DFT results

In experiments on GaP (F-43m) at ambient pressure, the band gap is 2.35 eV (an indirect gap, at 1.3 K). According to GW (G₀W₀@PBE), zinc blende GaP (#216) (under 4 GPa pressure) has a theoretical band-gap energy of 2.10 eV.
Experimentally, unstrained Ag (phase not stated) has a band gap of 0 eV (a metal, no gap). At the GGA-PBEsol level, hcp Ag (#194) (biaxially strained by +1% in the (0001) plane) shows a theoretical band-gap energy of 0.00 eV.
At the HSE06 hybrid DFT level, Al$_2$ScN$_3$ (#119) (uniaxial strain ε = -1.5% along [110]) shows a theoretical band-gap energy of 3.64 eV.
In the lab, unstrained AgCd (Pm-3m) shows a band gap of 0 eV (metallic, no gap). At the GGA-PBEsol level, AgCd (Pm-3m) (-2.4% uniaxial strain along [111]) shows a theoretical band-gap energy of 0.00 eV.
Measurements on unstrained SiO2 (α-quartz, P3121) find a band gap of 8.9 eV. According to HSE06@PBE, β-cristobalite SiO$_2$ (#122) (+2.25% biaxial strain parallel to (001), zero out-of-plane strain) has a theoretical band-gap energy of 7.55 eV.
According to B3LYP, Li$_3$As (#194) (uniaxial strain ε = +3% along [0001]) has a theoretical band-gap energy of 1.86 eV.
According to r2SCAN meta-GGA, cristobalite-like BPO$_4$ has a theoretical band-gap energy of 8.11 eV.
Measurements on CdAs2 (tetragonal, I4122) at ambient pressure find a band gap of 1.0 eV. At the HSE06@PBE level, CdAs2 (I4122) (at 1.5 GPa) shows a theoretical band-gap energy of 0.91 eV.
According to HSE06@PBE, half-Heusler PtHfGe (#216) (uniaxial strain ε = +2.4% along [001]) has a theoretical band-gap energy of 1.28 eV.
As measured, BN (F-43m) has a band gap of 6.36 eV (zinc blende, 8 K, luminescence excitation spectroscopy). At the TPSS level, BN (#216) shows a theoretical band-gap energy of 4.45 eV.
According to GGA-PBEsol, CdPt$_3$ (#221) has a theoretical band-gap energy of 0.00 eV.
At the SCAN level, AlIn$_2$P$_3$ (#119) shows a theoretical band-gap energy of 1.76 eV.
At the PBE0@PBE level, ZnHgS2 (P-4m2) shows a theoretical band-gap energy of 2.26 eV.
At the HSE06@PBE level, HfPtSi (F-43m) (-1.2% biaxial strain in the (001) plane) shows a theoretical band-gap energy of 1.53 eV.
In the lab, CdSe (F-43m) shows a band gap of 1.71 eV (zinc blende). According to HSE06@PBE, zinc-blende CdSe (F-43m) has a theoretical band-gap energy of 1.37 eV.
According to PBE+SOC, Mo$_2$WTa (#225) has a theoretical band-gap energy of 0.00 eV.
According to HSE06 hybrid DFT, ScAlN2 (P-4m2) (on the lattice of GaAlN2) has a theoretical band-gap energy of 3.18 eV.
Experiment gives GeSe (orthorhombic, Pnma) a band gap of 1.14 eV (single crystal). At the PBE0 level, rhombohedral GeSe (#160) (remark: doubtful: the step to a band edge, which was taken from another method's bands, may not hold here) shows a theoretical band-gap energy of 1.04 eV.
Experimentally, unstrained BAs (zincblende, F-43m) has a band gap of 1.83 eV (single crystal, UV-Vis transmission). At the BLYP level, cubic BAs (biaxially strained by -0.8% in the (111) plane) shows a theoretical band-gap energy of 1.42 eV.
At the GGA-PBE level, ordered Cd$_{0.25}$Hg$_{0.75}$S (#215) shows a theoretical band-gap energy of 0.00 eV.
Experimentally, ZnSe (F-43m) has a band gap of 2.8 eV (bulk). At the optB88-vdW level, ZnSe (Fm-3m) shows a theoretical band-gap energy of 0.00 eV.
According to r2SCAN meta-GGA, rock salt MgS (#225) has a theoretical band-gap energy of 3.45 eV.
At the PBE0@PBE level, ordered Sn$_{0.125}$Si$_{0.875}$ (#115) shows a theoretical band-gap energy of 1.38 eV.
Measurements on PbSe (Fm-3m) find a band gap of 0.26 eV (rocksalt, direct). At the DFT-LDA level, rock salt PbSe (#225) shows a theoretical band-gap energy of 0.15 eV.
According to HSE06@PBE, ordered Sn$_{0.5}$Si$_{0.5}$C (#115) has a theoretical band-gap energy of 1.90 eV.
Experimentally, unstrained Cu (Fm-3m) has a band gap of 0 eV (a metal, no gap). According to GGA-PBEsol, Cu (#225) (uniaxial strain ε = +3% along [111]) has a theoretical band-gap energy of 0.00 eV.
In experiments on Cu2HgI4 (I-42m), the band gap is 1.96 eV (film, optical measurement). According to GGA-PBEsol, Cu2HgI4 (P-42m) has a theoretical band-gap energy of 0.31 eV.
Measurements on unstrained La2O3 (P-3m1) find a band gap of 5.4 eV. At the PBE0@PBE level, hexagonal La$_2$O$_3$ (#164) (uniaxial strain ε = -2.4% along [0001]) shows a theoretical band-gap energy of 6.34 eV.
At the GGA-PBEsol level, Cd$_3$V (#139) (same cell size and shape as VAl$_3$) shows a theoretical band-gap energy of 0.00 eV.
In the lab, unstrained BaS (rock salt, Fm-3m) shows a band gap of 3.78 eV (indirect). According to SCAN, BaS (Fm-3m) (on the lattice of PbS) has a theoretical band-gap energy of 1.81 eV.
In experiments on unstrained AlN (P63mc), the band gap is 6.0 eV (direct). According to LDA (VWN), wurtzite AlN (P63mc) (+0.5% biaxial strain in the (0001) plane) has a theoretical band-gap energy of 4.09 eV.
As measured, SrTe (Fm-3m) has a smallest direct gap of 3.6 eV (optical spectroscopy). According to GGA-PBE, rock salt SrTe (#225) has a theoretical band-gap energy of 1.66 eV.